DFT results

We ran r2SCAN meta-GGA on Mg3ZnSe2Te2 [R3m] and found that its computed Eg (direct) is 1.934 eV.

When TaNb2Au6 [#166] (under 8 GPa pressure) is calculated with r2SCAN+SOC, the cell volume per atom is 16.5 Å³/atom.

When Ag2FePbS4 [#42] is calculated with r2SCAN meta-GGA, the density of states N(E) averaged over approximately EF ± 0.4 eV is 0.416 states/eV per atom, the Voigt–Reuss–Hill shear modulus is 10.13 GPa, the Hill Young's modulus EH is 28.51 GPa, the highest zone-center phonon frequency of the computed cell is 342.0 cm^-1, the maximum atom-resolved spin moment is 3.444 μB and the polycrystalline Poisson's ratio ν (Hill average) is 0.407.

We ran r2SCAN meta-GGA on ordered Ba0.5Sr0.5WO4 [#119] and found that its orientationally averaged electronic relative permittivity εr,∞ is 2.911, its n∞ (orientational average) is 1.706 and its double refraction (ne − no) is 0.089.

We ran vdW-DF-cx on PbSnSTe [#11] and found that its cell volume per atom is 28.5 Å³/atom.

We ran r2SCAN+D3(BJ) on K2AlH5 [#123] and found that its E_form is -0.34 eV per atom.

We ran DFT (PBEsol) on Li2LaAlTe4 [P2/m] (remark: doubtful: the gap is so narrow that the bands may be crossed or inverted) and found that its computed Eg (direct) is 0.271 eV.

We ran GFN1-xTB (tight binding) on Si-I and found that its cell volume per atom is 22.0 Å³/atom. In experiments on Si (Fd-3m), the volume is 20.02 Å³/atom (298 K, diffraction).

We ran HISS on Zr3NbGa2N2 [P3m1] and found that its cell volume per atom is 15.3 Å³/atom.

We ran HSE06 hybrid DFT on Cu2ZnSnSeSTe2 [#8] and found that its E_form is -0.42 eV per atom.

When ZrTaSi2 [#11] is calculated with HSE06 hybrid DFT, the cell volume per atom is 16.2 Å³/atom.

We ran r2SCAN+D3(BJ) on SO3 [#14] and found that its computed Eg (direct) is 6.268 eV.

When ordered In0.5Ga0.25Al0.25Sb [#82] is calculated with DFT-LDA (remark: without LO-TO splitting), the highest optical phonon frequency at Γ is 314 cm^-1.

When ordered In2P0.5Sb0.5Bi [#115] is calculated with optB88-vdW, the cell volume per atom is 35.1 Å³/atom.

We ran DFT-LDA on ordered Sn0.25Ge0.75 [#115] (+1% (001) biaxial strain) and found that its density of states N(E) averaged over approximately EF ± 0.2 eV is 0.073 states/eV per atom, its strain energy is 1.646 meV atom⁻¹ and its average in-plane stress (σxx + σyy)/2 (tensile > 0) is 0.972 GPa.

We ran DFT (PBEsol) on Cd3Be2SeTe4 [#119] and found that its lowest ω_opt(Γ) (< 0 if imaginary) is 24.33 cm^-1.

We ran SCAN+rVV10 on NbMoRuC [#187] and found that its E_form is -0.18 eV per atom.

We ran r2SCAN+rVV10 on SnMn2S6 [#164] (cell parameters taken from TiMn2S6) and found that its maximum atom-resolved spin moment is 3.128 μB.

When Ti2Ru3RhAl2 [#123] is calculated with r2SCAN meta-GGA, the cell volume per atom is 13.8 Å³/atom.

We ran r2SCAN+D3(BJ) on NbPdGa [#42] and found that its computed band gap Eg is 0.00 eV.

We ran DFT (PBEsol) on Ge9C [R3m] (remark: without LO-TO splitting) and found that its highest optical phonon frequency at Γ is 620 cm^-1.

We ran DFT (PBEsol) on Pd4Se [#114] (+1.2% [001] uniaxial strain) (remark: without LO-TO splitting) and found that its highest optical phonon frequency at Γ is 230 cm^-1.

When Rb3KNa4S4 [I4mm] is calculated with DFT (PBEsol), the bulk modulus B0 is 25 GPa.

When Sc2SbTe [#187] (cell parameters taken from Sc2SbSe) is calculated with optPBE-vdW, the density of states N(E) averaged over approximately EF ± 0.2 eV is 0.505 states/eV per atom and the Fermi velocity averaged over the Fermi surface is 4.269 10⁵ m/s.

We ran DFT (PBEsol) on Pt2CuGa [#47] and found that its E_form is -0.46 eV per atom.

When Hg4Zn3Se2Te5 [#160] (+2.4% biaxial strain in (11-20), no Poisson relaxation) is calculated with DFT (PBEsol), the strain energy is 10.99 meV atom⁻¹ and the average in-plane stress (σxx + σyy)/2 (tensile > 0) is 2.330 GPa.

When CsLi2F3 [#139] is calculated with r2SCAN meta-GGA, the cell volume per atom is 13.4 Å³/atom.

We ran HSE12s on MgSc2Se [#166] (remark: without LO-TO splitting) and found that its highest optical phonon frequency at Γ is 277 cm^-1.

When ordered K0.5Na0.5Se3At [#146] is calculated with PET-MAD-S 1.6 (machine-learned potential), the lowest ω_opt(Γ) (< 0 if imaginary) is 15.00 cm^-1.

We ran r2SCAN meta-GGA on Na2CdSnSe4 [#82] and found that its mass density is 4.028 g/cm³, its nearest-neighbor distance averaged over all atoms is 2.641 angstrom, its a-axis lattice constant is 6.751 angstrom, its unit-cell parameter c is 10.73 angstrom and its mean Se-site bond distance (CN = 4) is 2.746 angstrom.

We ran DFT-LDA on Mo3Co2Ni [#187] and found that its density of states N(E) averaged over approximately EF ± 0.2 eV is 1.103 states/eV per atom, its spin polarisation in the vicinity of the Fermi level is -3.26 % and its maximum atom-resolved spin moment is 0.358 μB.

We ran PBEsol+DMFT on Mg3Sc2Ru [#123] and found that its largest long-lived d-shell local moment in the paramagnetic state is 0.059 μB, its largest equal-time local magnetic moment of any d shell is 1.438 μB and its effective mass enhancement is 1.021.